Simulation summary

Calculations on the V-Mo-Ru compound V2MoRu in Fm-3m (under 1.5 GPa) with LDA (VWN)+SOC yield a density of states within about 0.2 eV of the Fermi level of 0.553 states/eV per atom.

Calculations on lanthanum yttrium oxide (LaYO3) in Cm (+2% (001) biaxial strain) with DFT-LDA (remark: doubtful) yield a hole mass (harmonic mean over directions) of 1.570 m_e.

Calculations on Ti3CN2 in C2/m (ordered Immm structure) with DFT-LDA yield a density of states within about 0.4 eV of the Fermi level of 0.356 states/eV per atom.

With HSE03, we obtain for barium calcium zirconium oxide (BaCaZr2O6) in Amm2 a calculated smallest direct gap of 5.062 eV.

Calculations on gallium aluminum oxide (GaAlO3) in R-3 (uniaxial strain ∥ [11-20]: -3%) with GGA-PBE yield an energy relative to the unstrained cell of 8.419 meV/atom and a uniaxial stress, positive in tension of -9.462 GPa.

With GGA-PBE, we obtain for a two-dimensional structure of BiSb5Te9 (in-plane uniaxial ε = -1%, ⊥ shortest lattice translation) a hole mass (harmonic mean over directions) of 0.554 m_e, an energy relative to the unstrained cell of 0.559 meV/atom and a uniaxial stress, positive in tension of -0.546 N/m.

Calculations on calcium magnesium zinc arsenide (CaMgZn4As4) in P2/m with rev-vdW-DF2 (remark: doubtful: it includes the strain energy of another functional's geometry) yield an energy of formation of -0.5 eV per atom.

Calculations on tin molybdenum sulfide (SnMoS4) in P3m1 (under 8 GPa) with rev-vdW-DF2 yield a density of states within about 0.2 eV of the Fermi level of 0.184 states/eV per atom.

With PBE+D3(BJ), we obtain for titanium sulfide (TiS2) in P63mc a volume of 18 Å³ per atom. As measured, TiS2 (C2/m) has a volume of 39.12 Å³/atom (diffraction).

Calculations on Sn3As4 in P-43m with DFT-LDA yield a volume of 26 Å³ per atom.

With PBEsol+U, we obtain for sodium gold copper oxide (Na2AuCuO4) in Amm2 (remark: doubtful: the gap is so narrow that the bands may be inverted) a mean electron mass of 0.84 electron masses.

Calculations on SrCaC2O6 in Pmc21 (+2.25% (001) biaxial strain) with r²SCAN+D4 yield a mean electron mass of 1.13 electron masses.

Calculations on delafossite CuRhO2 in R-3m (uniaxial strain ∥ [1-100]: +0.8%) with GLLB-SC yield a calculated band gap of 1.7 eV. As measured, CuRhO2 (R-3m) has an optical gap of 1.9 eV (roughly, at an unstated temperature, by diffuse reflectance, on a powder).

With PBE+D3(BJ), we obtain for In4Ga4SSe7 in Pm (uniaxial strain ∥ [010]: -2.4%) a volume of 26 Å³ per atom.

With PET-OMat-S+D3(BJ) (machine-learned potential), we obtain for Li2GeO3 in Cmc21 (remark: without LO-TO splitting) a top optical phonon of 775 cm⁻¹.

With GGA-PBEsol, we obtain for tin silicide (SnSi11) in Cm (+1.5% (001) biaxial strain) an energy relative to the unstrained cell of 4.679 meV/atom and a mean in-plane stress, positive in tension of 2.336 GPa.

With GGA-PBEsol, we obtain for HfN in Fm-3m (on the lattice of NbN) a density of states within about 0.2 eV of the Fermi level of 0.275 states/eV per atom and a mean Fermi velocity of 11.75 10⁵ m/s.

Calculations on Sr2NbRuO6 in I4/m with GGA-PBE yield a largest spin moment on one atom of 0.652 μB.

With HSE06+D3(BJ), we obtain for orthorhombic ZnGeN2 in Pna21 a calculated band gap of 3.0 eV. In experiments on ZnGeN2 (Pna21), the band gap is 3.2 eV (powder, diffuse reflectance at room temperature).

Calculations on titanium vanadium molybdenum nitride (Ti2VMoN4) in Cm (+3.6% (010) biaxial strain) with GGA-PBE yield a longest distance from V to its first shell of neighbours of 2.371 Å and a strain normal to the (010) plane of -2.112 %.

With r²SCAN+D3(BJ), we obtain for chalcopyrite MgSiAs2 a hole mass (harmonic mean over directions) of 0.263 m_e, a shear modulus (Hill average) of 32.34 GPa, a Young's modulus (Hill average) of 83.85 GPa, an elastic constant C11 of 109.8 GPa and an elastic constant C12 of 48.63 GPa.

With r2SCAN meta-GGA, we obtain for the Ni-Ag-Sn compound Ni2AgSn in Fm-3m an energy of formation of 0.0 eV per atom.

With rev-vdW-DF2, we obtain for MnNi2SnS6 in Cm (+3% biaxial strain in the (001) plane) a longest distance from S to its first shell of neighbours of 2.617 Å and a strain normal to the (001) plane of -2.071 %.

With r2SCAN meta-GGA, we obtain for scandium yttrium indium oxide (Sc2YInO6) in R3 (+1% (0001) biaxial strain) (remark: doubtful) a hole mass (harmonic mean over directions) of 1.423 m_e.

Calculations on calcium lead platinum oxide (CaPbPt6O8) in Pm-3 with PW91 yield a density of states within about 0.4 eV of the Fermi level of 0.234 states/eV per atom.

Calculations on the Au-Al-Sn compound AuAlSn2 in P-3m1 with GGA-PBEsol yield an energy of formation of -0.1 eV per atom.

Calculations on WMoS3Se in P3m1 (+0.8% biaxial strain in the (0001) plane) with PET-OMat-S+D3(BJ) (machine-learned potential) yield a volume of 18 Å³ per atom.

With GGA-PBE, we obtain for tin cadmium oxide (Sn5CdO6) in Cm a mean electron mass of 0.27 electron masses.

Calculations on a two-dimensional structure of Al6Se5S (strained +1% along both in-plane axes) with HSEsol yield an electron affinity of 3.8 eV.

Calculations on the Ni-Cu-Al compound Ni2Cu3Al3 in P-6m2 with DFT-LDA (remark: doubtful: it includes the strain energy of another functional's geometry) yield an energy of formation of -0.3 eV per atom.

With mBJ, we obtain for La2ScFeO6 in R-3 a largest spin moment on one atom of 4.127 μB.

Calculations on Ti2MnOs in Fm-3m with SevenNet-0 (machine-learned potential) (remark: without LO-TO splitting) yield a top optical phonon of 238 cm⁻¹.